DFT results

ilmenite-type magnesium metagermanate by hybrid DFT (HSE06) → calculated band gap 6.13 eV; vs measured: MgGeO3 (Pbca): optical gap 5.68 eV (polycrystal, 295 K, diffuse reflectance)
Pt2NiPdSi4 (Pm) by DFT (PBEsol) → calculated band gap 0.00 eV
PtPd2Bi3 intermetallic (#167) by PET-OMAD-S (machine-learned potential) → shear modulus (Hill average) 27.82 GPa, Young's modulus (Hill average) 76.51 GPa, elastic constant C11 128.4 GPa, elastic constant C12 89.04 GPa, elastic constant C13 83.27 GPa, elastic constant C33 153.2 GPa
ordered MoS0.5SeTe0.5 (#11) by DFT (r2SCAN) → hole mass (harmonic mean over directions) 1.112 m_e
ordered YSc1.5In0.5AlN4 (#6) by PET-MAD-S 1.6 (machine-learned potential) → volume 11.5 Å³/atom
Co2NiSi6 (cobalt nickel silicide) (#139), (100) face, t_film = 5.6 Å by SevenNet-l3i5 (machine-learned potential) → surface energy 1.56 J/m2
epsilon-gallium telluride (#187), ultrathin sheet, 1L by vdW-DF2 → electron affinity 3.91 eV
MgO (Fm-3m) by DFT (PBE) → calculated smallest direct gap 4.754 eV; vs measured: band gap 7.8 eV
PdNiGe (palladium nickel germanide) (#129), (001) face, t_film = 6.2 Å by SevenNet-l3i5 (machine-learned potential) → surface energy 1.19 J/m2
chalcopyrite cadmium tin phosphide by optB88-vdW (remark: doubtful: the gap is so narrow that the bands may be crossed or inverted) → calculated band gap 0.12 eV; vs measured: band gap 1.17 eV (chalcopyrite, direct, lowest interband transition A)
ordered Hf1.5Zr1.5CN2 (#6) by DFT (r2SCAN) → energy of formation -1.75 eV/atom
WSeTe (#164), ultrathin sheet, 4-layer-thick film by r2SCAN+D3(BJ) → mean distance to the nearest neighbour 2.601 Å, height between the outermost atoms 23.76 Å, mean spacing of the layers 6.737 Å